Simulation summary

Crystal	Space group	System	Functional	Remark	Result	experiment
Ca$_2$SnSiAs$_4$	I$\bar{4}$, no. 82	-	WC	doubtful: it includes the strain energy of another functional's geometry	E$_{form}$ -0.51 eV/atom	-
orthorhombic NiGe	Pnma	-1% uniaxial strain along [001]	DFT-r2SCAN	-	volume 13.2 Å3/atom	unstrained NiGe (Pnma): volume 13.40 Å³/atom (diffraction)